DFT results

Compound & Space group & System & Method & Remark & Result \\
\hline
MgNb8Mo7O32 & Cm & - & r2SCAN+U & - & largest atomic moment 1.70 μB; magnetisation 0.04 T; lead of parallel spins over the best other order -37 meV per magnetic atom \\
calcium zinc phosphide (Ca$_3$Zn$_2$P$_4$) & C2/m, no. 12 & - & HSE06 hybrid DFT & - & complexity factor of the holes in HSE06 1.7; hole mass in HSE06, in the lightest direction 0.16 mₑ; hole mass in HSE06, in the heaviest direction 1.74 mₑ; least vertical distance from the holes' band to the next, near its edge, in HSE06 0.83 eV; assured complexity factor of the holes in HSE06 1.7; assured density-of-states mass of the holes in HSE06 0.45 mₑ \\
Pb$_2$TeO$_5$ & C2/c, no. 15 & - & r2SCAN+rVV10 & - & formation energy -1.3 eV/atom \\
PbAs2O4 & P21/c & - & r2SCAN+rVV10 & - & formation energy -1.4 eV/atom \\
La$_4$RuSi$_5$O$_{18}$ & P1, no. 1 & - & r2SCAN meta-GGA & - & shear modulus 38 GPa; Young's modulus 98 GPa \\
NaBa$_4$Sb$_3$O$_{12}$ & Im$\bar{3}$m, no. 229 & - & r2SCAN meta-GGA & - & formation energy -2.4 eV/atom \\
hexagonal Gd$_2$O$_3$ & - & - & PBEsol ΔSCF, scaled to measurement & - & estimated energy of Ce³⁺'s lowest 4f-5d absorption 3.04 eV \\
bismuth indium telluride (Bi$_3$InTe$_6$) & R3m, no. 160 & - & HSE06+D3 & - & magnetic moment 0.0 μB/atom \\
uranium rhodium silicide (U$_2$RhSi$_3$) & P6/mmm, no. 191 & - & r2SCAN meta-GGA & - & volume 19 Å³/atom \\
Y$_{12}$Ni$_6$Ag intermetallic & Im$\bar{3}$, no. 204 & - & r2SCAN meta-GGA & - & formation energy -0.3 eV/atom \\
MnP-type PdGe & - & P in an interstitial position ($\mathrm{P_{i}}$) & r2SCAN meta-GGA & with the framework broken & binding energy of one added P atom -2.56 eV \\
Ruddlesden-Popper Sr$_2$TiO$_4$ & - & - & r2SCAN+U+rVV10 & - & bulk modulus 143 GPa \\